First-principles data

[PBE] TmAu2 (space group I4/mmm): lattice constant c = 8.988 Å [experimental value: a = 3.644, c = 8.896 Å (diffraction)]